DFT results

Compound & Space group & Case & Method & Remark & Result & measured \\
\hline
baddeleyite (ZrO$_2$) & - & - & PBE0@PBE & - & theoretical direct gap E$_g$,dir 6.364 eV & smallest direct gap = 5.3 eV (monoclinic, electron energy loss spectroscopy) \\
GaB$_2$As$_3$ & P3m1 & with the lattice vectors of AlB$_2$As$_3$ & r2SCAN & - & G$_{Hill}$ 84.17 GPa; Hill-averaged Young's modulus 198.7 GPa; single-crystal elastic constant C11 217.2 GPa; single-crystal elastic constant C12 42.84 GPa; single-crystal elastic constant C13 37.78 GPa & - \\
In3AlN4 & R3m & +0.8% biaxial strain in the (0001) plane & SCAN & - & theoretical direct gap E$_g$,dir 0.284 eV & - \\
Sc$_2$AsPO$_8$ & I$\bar{4}$m2 & - & r2SCAN & doubtful & CBM effective mass 0.89 m_0 & - \\
Co3Pt3Al2 & Fmmm & spins ferromagnetic & PBEsol & - & total magnetic moment per atom 0.59 μB/atom & - \\
YScGaN$_3$ & Cm & - & PBE & doubtful: it includes the strain energy of another functional's geometry & ΔH$_f$ -1.13 eV/atom & - \\
Sb2S3 & - & sheet, -0.75% biaxial strain in its plane & MACE-MPA-0 (machine-learned potential) & - & strain energy 0.438 meV atom⁻¹; mean in-plane stress (σ$_{xx}$ + σ$_{yy}$)/2 (negative in compression) -0.219 N/m & - \\
ordered MoS$_{1.5}$Te$_{0.5}$ & - & free-standing 2D crystal, biaxial strain ε$_∥$ = +1.5% & r2SCAN & - & hole effective mass m$_h$* harmonically averaged over directions 2.658 m_0; strain energy 6.102 meV atom⁻¹; mean in-plane stress (σ$_{xx}$ + σ$_{yy}$)/2 (negative in compression) 2.198 N/m & - \\
Fe2Ni & P-3m1 & -3.6% biaxial strain in the (0001) plane & EAM (force field) & - & strain energy 44.21 meV atom⁻¹; mean in-plane stress σ$_∥$ (positive = tensile) -19.58 GPa & - \\
Ga2PAs & P-4m2 & on the lattice of In2PAs & PBEsol & - & average nearest-neighbor distance 2.577 angstrom; average distance from the Ga site to its 4 nearest neighbors 2.591 angstrom & - \\
NaScF$_4$ & P$\bar{6}$ & +1% (11$\bar{2}$0) biaxial strain & PBEsol & - & cell volume per atom 10.7 Å³ per atom & unstrained NaScF4 (P31): volume = 12.50 Å³/atom (293 K, diffraction) \\
Zn2SSe & R-3m & on the lattice of Sn2SSe & r2SCAN & doubtful & near-Fermi-level density of states (DOS, window half-width ≈ 0.2 eV) 0.210 states/eV per atom & - \\